Calculated properties

compound & space group & method & average volume per atom [A^3/atom] & observed \\
\hline
zinc-blende CdSe & F-43m & HSE06+D3 & 27.7 & CdSe (P63mc): volume = 28.05 Å³/atom (diffraction) \\
CsLa8Au2Ge2As5Te2 & R-3m & r²SCAN+rVV10 & 30.0 & - \\